PET-OMAD-S (machine-learned potential) gives CuGePS (space group R3m) (sheared by +1.12% between the [11̄00] and [112̄0] axes) an elastic strain energy of 0.217 meV per atom and a τ of 0.379 GPa.
N12 gives KNbF6 (space group Fm-3m) a mean atomic volume of 23.3 Å³ per atom. In the lab, KNbF6 (P-4c2) shows a volume of 16.85 Å³/atom (diffraction).
r2SCAN+D3(BJ) gives Mg2AlIn3O8 (space group R-3m) a one-third of the trace of the high-frequency dielectric tensor of 3.504, a directionally averaged long-wavelength refractive index of 1.872 and a birefringence Δn (n_e − n_o) of -0.013.
MS1 predicts that HfTaW (space group Imma) has a mean atomic volume of 18.6 Å³ per atom.